(100) epsilon-dititanium nitride surface, 7.4 Å thick layer by DFT (PBE) => surface energy per unit area 2.70 J/m^2
orthorhombic NiGe [Pnma], (010) surface, 7.0 Å film by DFT (LDA) (remark: doubtful: it includes the strain energy of another functional's geometry) => surface energy per unit area 1.82 J/m^2
IrTe2 [C2/m], (100) surface, 10.0 Å film by DFT (PBE) => work function Φ 4.67 eV [expt.: IrTe2 (P-3m1): work function 5.3 eV (single crystal, (001) face, 298 K, photoemission secondary-electron edge)]
(001) NbPt₂ surface [Immm, #71], 4.2 Å thick layer by DFT (PBEsol) => electronic density of states near the Fermi level (within about 0.2 eV) 1.034 states/eV per atom
Ba₂PCl [R3̄m, #166] by DFT (PBE) => calculated lowest direct bandgap 1.211 eV
Ga3AlSb4 [Cm], neutral Al-on-Ga antisite (site 4 of 4), 32-atom cell by AM05 => calculated largest energy gap near the Fermi level 0.295 eV, calculated gap between the highest occupied and lowest unoccupied levels 0.295 eV
Ti [P6/mmm], (11-20) surface, 11.3 Å film by LDA (VWN) => electronic density of states near the Fermi level (within about 0.2 eV) 1.427 states/eV per atom
HfTi₂NbN₄ [P3m1, #156], Bi-for-Ti substitution (Bi_Ti) (site 1 of 2), 1 out of 8 by DFT (r2SCAN) (remark: doubtful: it includes the strain energy of another functional's geometry) => substitution energy 8.68 eV
Pb2ZrTiO6 [P4mm] by DFT (PBE) => length of lattice vector a 5.666 Å, unit-cell edge length c 4.442 Å, D_calc 7.562 g/cm3, average nearest-neighbour interatomic distance 2.044 Å, mean interatomic distance between lead and its 4 nearest neighbouring atoms 2.531 Å
SnGe [P63/mmc] by DFT (r2SCAN) => electronic density of states near the Fermi level (within about 0.2 eV) 0.484 states/eV per atom, mean magnitude of the group velocity on the Fermi surface 10.19 10⁵ m/s
Hf₄CN₃ [Pm3̄m, #221], neutral C on the N site (C_N), 32-atom supercell, referenced to the pure elements by PET-MAD-S 1.6 (machine-learned potential) => formation enthalpy 1.25 eV
Ga2TeSe [Cm] by r²SCAN+D3(BJ) => hole effective mass (harmonic mean over directions) 0.444 m_0
HfZrCSi [Pmc2₁, #26] by r²SCAN+D3(BJ) (remark: doubtful: it includes the strain energy of another functional's geometry) => E_mix (ref. Zr₂CSi and Hf₂CSi, both Pmc21) -0.845 meV/atom
ordered WTe₀.₂₅S₁.₇₅, atomically thin sheet by hybrid DFT (HSE06) (remark: doubtful: the step to a band edge, which was taken from another method's bands, may not hold here) => ionization energy 6.03 eV
MoO₂Br₂ (molybdenum dibromide dioxide), atomically thin sheet by DFT (PBE) => electron affinity χ 5.47 eV
HfTaSe₂Te₂ [Pm, #6], atomically thin sheet, 3-layer slab by DFT (LDA) => electronic density of states near the Fermi level (within about 0.2 eV) 0.492 states/eV per atom